Crystal  Symmetry  Case  Functional  V/N [Å³/atom]  experiment
WMoN2 (tungsten molybdenum nitride)  P-6m2  -  DFT (PBE)  10  -
SiC  P6_3/mmc  -  MACE-MPA-0 (machine-learned potential)  9  SiC (R3m): volume 10.36 Å³/atom (diffraction)
Sr4Nb2O9 (strontium niobium oxide)  P-3m1  -  MACE-MPA-0 (machine-learned potential)  16  -
Pb2HfTiO6 (lead hafnium titanium oxide)  P4/mmm  at p = 6 GPa  DFT (PBEsol)  13  -